Calculated properties

MgZnGeO4 in I212121 by DFT (PBE) → volume 12.6 Å³/atom
GaAlAs2 in Cm, (100)-plane biaxial strain: -1.6% by GFN1-xTB (tight binding) → volume 22.3 Å³/atom
palladium by MACE-MPA-0 (machine-learned potential) → volume 15.5 Å³/atom; vs experiment: volume 14.71 Å³/atom (diffraction)
rock-salt yttrium monoselenide, (001)-plane biaxial strain: +2.4% by DFT-LDA → volume 23.4 Å³/atom; vs experiment: unstrained YSe (Fm-3m): volume 23.76 Å³/atom (diffraction)
MoWTe4 in P-6m2 by rev-vdW-DF2 → volume 25.7 Å³/atom
1T-SnSe2 in P-3m1 by PBE+D3(BJ) → volume 25.5 Å³/atom; vs experiment: volume 25.73 Å³/atom (diffraction)
CaPbRu2O6 in I-42m by MACE-MPA-0 (machine-learned potential) → volume 12.3 Å³/atom
Tl2HI in P4/mmm, pressurized to 1 GPa by DFT (PBEsol) → volume 26.1 Å³/atom
Hf2GeO6 in Immm by DFT (PBEsol) → volume 10.1 Å³/atom
MAX-phase Ti2AlN, (10-10)-plane biaxial strain: -0.5% by SevenNet-0 (machine-learned potential) → volume 13.2 Å³/atom
Mn2CoNi in Pmmm, (001)-plane biaxial strain: -1% by DFT (PBEsol) → volume 10.4 Å³/atom
Cs4InNbBr12 in R-3m, -0.8% uniaxial strain along [11-20] by DFT (PBE) → volume 40.1 Å³/atom
MoRu2Co in P4/mmm by DFT (PBEsol) → volume 13.0 Å³/atom
ZrTaSiGe in Pmm2, (010)-plane biaxial strain: +0.5% by PET-OMat-S (machine-learned potential) → volume 17.7 Å³/atom
SnSi2Ge3 in P3m1, (0001)-plane biaxial strain: +2% by DFT (PBE) → volume 25.5 Å³/atom
SnZn3O4 in P3m1 by DFT (PBEsol) → volume 13.2 Å³/atom